Simulation summary

## ScGaO3 (space group Cm)
HSEsol results
calculated band gap: 4.43 eV

## trigonal SnSSe (space group P3m1), uniaxial [1$\bar{1}$00] strain of +1.2%
PBE+D3(BJ) results
mean transverse strain: -0.372 %

## YCo3B2 (space group P6/mmm)
PBE results
volume: 10.9 Å³/atom
experimental value: volume 11.18 Å³/atom (diffraction)

## monoclinic GeSi$_3$ (space group Cm), uniaxial [100] strain of +1%
GFN1-xTB (tight binding) results
hole mass (harmonic mean over directions): 0.256 m_e
energy relative to the unstrained cell: 0.807 meV/atom
uniaxial stress, positive in tension: 1.140 GPa

## triclinic Zr$_3$Se$_2$S$_4$ (space group P$\bar{1}$)
LDA results
remark: doubtful: it includes the strain energy of another functional's geometry
formation energy: -1.57 eV/atom

## orthorhombic HfSnGe$_2$O$_8$ (space group Cmm2), biaxially strained by +0.75% in the (001) plane
HSE06@PBE results
calculated band gap: 3.52 eV

## orthorhombic TiMo$_3$Ru$_4$ (space group Cmmm)
PET-OMat-S (machine-learned potential) results
formation energy: -0.14 eV/atom

## orthorhombic SnSiO$_4$ (space group Cmmm)
GW (G₀W₀@PBE) results
calculated smallest direct gap: 4.193 eV

## orthorhombic MnPbO$_4$ (space group Cmmm)
LDA+U results
net magnetic moment: 0.51 μB/atom

## orthorhombic AgAl$_7$ (space group Pmmm)
MACE-MPA-0 (machine-learned potential) results
volume: 16.6 Å³/atom

## orthorhombic HgZn$_3$Se$_2$Te$_2$ (space group Pmm2), uniaxial [100] strain of +1.5%
PET-MAD-S 1.6+D3(BJ) (machine-learned potential) results
volume: 26.8 Å³/atom

## monoclinic TaNb$_3$S$_8$ (space group P2/m)
LDA (VWN) results
density of states within about 0.4 eV of the Fermi level: 0.483 states/eV per atom

## Hf3TiO8 (space group I-42m), on the lattice of Hf3ZrO8
PBE results
mean distance to the nearest neighbour: 1.992 Å
mean distance from the Ti site to its 4 nearest neighbours: 1.871 Å

## trigonal VSnSe$_4$ (space group P3m1)
PBE+D3(BJ) results
volume: 22.6 Å³/atom

## α-PbO2-type TiO$_2$, uniaxial [001] strain of +1%
LDA results
volume: 10.0 Å³/atom
experimental value: unstrained TiO2 (P42/mnm): volume 10.41 Å³/atom (diffraction)

## ZnSe, biaxially strained by +2.4% in the (001) plane
PBEsol results
remark: doubtful
mean electronic relative permittivity: 7.592
long-wavelength refractive index (mean over directions): 2.755
experimental value: unstrained ZnSe (F-43m): electronic permittivity 5.9, refractive index 2.41 (mid-infrared)